As₂In₂Sr (P6₃/mmc) / MS2 / unit-cell parameter a: 4.242 Å / unit-cell parameter c: 18.117 Å [measured: a = 4.222, c = 18.11 Å (hexagonal EuIn2P2 type, single crystal, 200 K, single-crystal X-ray diffraction)]
La₂O₆S (C2/c) / r²SCAN0 / unit-cell parameter a: 14.354 Å / cell parameter along the b axis: 4.272 Å / unit-cell parameter c: 8.353 Å / lattice parameter β: 107.05 deg [measured: a = 14.362, b = 4.288, c = 8.391 Å (single crystal, single-crystal diffraction, on the paper's own axes)]
rock-salt FRb (Fm-3m) / optB86b-vdW / unit-cell parameter a: 5.635 Å [measured: a = 5.652 Å (fcc, 298 K)]
spinel Cr₂HgS₄ / r²SCAN+D3 (remark: D3 may have made this false) / unit-cell parameter a: 10.236 Å [measured: a = 10.201 Å (spinel)]
lacunar spinel GaV4Se8 (F-43m) / LAK / unit-cell parameter a: 10.369 Å [measured: a = 10.135 Å (diffraction)]
CaTi2O4-type Cr₂MgO₄ / DFT-PBEsol / unit-cell parameter a: 2.785 Å / cell parameter along the b axis: 9.502 Å / unit-cell parameter c: 9.656 Å [measured: a = 2.851, b = 9.489, c = 9.679 Å (powder, X-ray diffraction, on the paper's own axes)]
AlGdO₃ perovskite (Pnma) / PBE+D3 / unit-cell parameter a: 5.321 Å / cell parameter along the b axis: 7.453 Å / unit-cell parameter c: 5.248 Å [measured: a = 5.305, b = 7.449, c = 5.254 Å (295 K, diffraction, on the paper's own axes)]
spinel Ag₂O₄W / DFT-PBE / unit-cell parameter a: 9.484 Å [measured: a = 9.335 Å (powder X-ray diffraction)]
brannerite-type MgO₆V₂ / DFT-PBEsol / unit-cell parameter a: 9.277 Å / cell parameter along the b axis: 3.461 Å / unit-cell parameter c: 6.706 Å / lattice parameter β: 112.92 deg [measured: a = 9.296, b = 3.5, c = 6.741 Å (monoclinic brannerite-type, powder XRD, on the paper's own axes)]
AgRb₂S₄V (Fddd) / optB88-vdW / unit-cell parameter a: 5.820 Å / cell parameter along the b axis: 13.302 Å / unit-cell parameter c: 22.974 Å [measured: a = 5.82, b = 13.359, c = 23.184 Å (diffraction, on the paper's own axes)]
BaFeO₁₀Si₄ (P4/ncc) / PBE+U / unit-cell parameter a: 7.612 Å / unit-cell parameter c: 16.442 Å [measured: a = 7.495, c = 16.05 Å (gillespite, X-ray diffraction)]
tetragonal CsAuBr3 perovskite (I4/mmm) / r²SCAN+D3 / unit-cell parameter a: 7.713 Å / unit-cell parameter c: 11.336 Å [measured: a = 7.787 Å (tetragonal distorted perovskite, single crystal, 298 K, single-crystal X-ray diffraction)]